{"compound": "ZrSiC₂", "space_group": "#156", "system": "-1.6% equibiaxial strain in (0001)", "method": "r2SCAN", "remark": "doubtful", "average ε∞": 13.18, "polarization-averaged long-wavelength refractive index": 3.631}
{"compound": "rock-salt TlCl", "method": "PBE", "average ε∞": 4.052, "polarization-averaged long-wavelength refractive index": 2.013, "birefringence (ne − no)": 0.000, "experiment": "TlCl (Pm-3m): electronic permittivity = 5.1 (square of refractive index), refractive index = 2.247 (at 589 nm, 298 K)"}
{"compound": "rock-salt RbBr", "method": "revPBE", "average ε∞": 2.320, "polarization-averaged long-wavelength refractive index": 1.523, "birefringence (ne − no)": 0.000, "experiment": "electronic permittivity = 2.33, refractive index = 1.553 (powder, at 589 nm, grain immersion in white light)"}
{"compound": "K4CdP2", "space_group": "R-3m", "system": "+0.8% uniaxial strain along [11-20]", "method": "r2SCAN", "remark": "doubtful", "average ε∞": 4.459, "polarization-averaged long-wavelength refractive index": 2.112}
{"compound": "MgSiN2", "space_group": "P3m1", "system": "+1% biaxial strain in the (0001) plane", "method": "RPBE", "remark": "doubtful", "average ε∞": 4.850, "polarization-averaged long-wavelength refractive index": 2.202}
{"compound": "MgZnO2", "space_group": "P3m1", "system": "at 2.5 GPa", "method": "LDA", "average ε∞": 3.769, "polarization-averaged long-wavelength refractive index": 1.941}
{"compound": "MgCd₂SeTe₂", "space_group": "#8", "system": "under uniaxial strain of +3% in the [010] direction, other dimensions fixed", "method": "PBEsol", "remark": "doubtful", "average ε∞": 7.415, "polarization-averaged long-wavelength refractive index": 2.723}
{"compound": "WMoS3Se", "space_group": "P3m1", "system": "-1.5% uniaxial strain along [0001]", "method": "PBE+D3(BJ)", "remark": "doubtful", "average ε∞": 13.09, "polarization-averaged long-wavelength refractive index": 3.618}
{"compound": "PbI₂", "space_group": "#136", "method": "PBE", "average ε∞": 6.256, "polarization-averaged long-wavelength refractive index": 2.501, "experiment": "PbI2 (P-3m1): electronic permittivity = 5.9 (along c, infrared reflectivity), refractive index = 2.7"}
{"compound": "hawleyite (CdS)", "system": "-1.5% equibiaxial strain in (110)", "method": "PBEsol", "remark": "doubtful", "average ε∞": 6.433, "polarization-averaged long-wavelength refractive index": 2.536, "experiment": "unstrained CdS (hawleyite, F-43m): refractive index = 2.5 (at 589 nm); unstrained CdS (zincblende, F-43m): electronic permittivity = 5.27"}
{"compound": "Ga2Al2PAs3", "space_group": "P-4m2", "system": "+1% biaxial strain in the (001) plane", "method": "PBEsol", "remark": "doubtful", "average ε∞": 11.04, "polarization-averaged long-wavelength refractive index": 3.322}
{"compound": "wurtzite ZnSe", "space_group": "P63mc", "method": "PBEsol", "remark": "doubtful", "average ε∞": 7.246, "experiment": "ZnSe (phase not stated): electronic permittivity = 5.9 (optical dielectric constant)"}
{"compound": "GaAl2PAs2", "space_group": "P3m1", "system": "+2% biaxial strain in the (0001) plane, other dimensions held", "method": "PBEsol", "remark": "doubtful", "average ε∞": 10.72, "polarization-averaged long-wavelength refractive index": 3.274}
{"compound": "wurtzite AlSb", "space_group": "#186", "system": "under +1.5% shear between [112̄0] and [0001]", "method": "PBE", "remark": "doubtful", "average ε∞": 11.81, "experiment": "unstrained AlSb (F-43m): electronic permittivity = 10.24 (300 K)"}
{"compound": "wurtzite GaN", "space_group": "P63mc", "method": "RPBE", "average ε∞": 5.730, "polarization-averaged long-wavelength refractive index": 2.394, "birefringence (ne − no)": 0.042, "experiment": "electronic permittivity = 5.35, refractive index = 2.33"}
{"compound": "rutile GeO₂", "system": "+2.25% equibiaxial strain in (001)", "method": "PBE", "remark": "doubtful", "average ε∞": 4.655, "polarization-averaged long-wavelength refractive index": 2.158, "experiment": "unstrained GeO2 (P42/mnm): electronic permittivity = 4.1 (in the basal plane); unstrained GeO2 (tetragonal, rutile, P42/mnm): refractive index = 2.05"}
{"compound": "ordered AgCl₀.₅Br₀.₅", "space_group": "#166", "system": "-1.5% equibiaxial strain in (0001)", "method": "PBE", "remark": "doubtful", "average ε∞": 5.491}
{"compound": "zinc-blende GaP", "space_group": "F-43m", "method": "LDA", "average ε∞": 10.58, "polarization-averaged long-wavelength refractive index": 3.253, "birefringence (ne − no)": 0.000, "experiment": "electronic permittivity = 9.11 (zincblende, 300 K, derived from refractive index data), refractive index = 3.31 (typical value)"}
{"compound": "CsScF₄", "space_group": "#119", "method": "PBEsol", "average ε∞": 2.200, "polarization-averaged long-wavelength refractive index": 1.483, "birefringence (ne − no)": 0.010}
{"compound": "Bi4SeS5", "space_group": "P21/m", "method": "r2SCAN", "average ε∞": 13.47, "polarization-averaged long-wavelength refractive index": 3.670}
{"compound": "ScCu₂InO₄", "space_group": "#12", "system": "+2% [001] uniaxial strain", "method": "PBEsol", "remark": "doubtful", "average ε∞": 5.706, "polarization-averaged long-wavelength refractive index": 2.389}
{"compound": "ScCu₂GaO₄", "space_group": "#12", "system": "keeping the ScCu₂InO₄ lattice", "method": "PBEsol", "remark": "doubtful", "average ε∞": 6.023, "polarization-averaged long-wavelength refractive index": 2.454}
{"compound": "ZnTe", "space_group": "#216", "system": "ε_biax = +1% in the (001) plane, all other strains zero", "method": "PBE", "remark": "doubtful", "average ε∞": 9.187, "polarization-averaged long-wavelength refractive index": 3.031, "experiment": "unstrained ZnTe (F-43m): electronic permittivity = 7.28, refractive index = 2.719 (at 2000 nm, 293 K, recommended fit to published measurements)"}
{"compound": "K3NbO8", "space_group": "I-42m", "system": "on the lattice of Rb3NbO8", "method": "PBE", "average ε∞": 2.534, "polarization-averaged long-wavelength refractive index": 1.592, "birefringence (ne − no)": -0.017}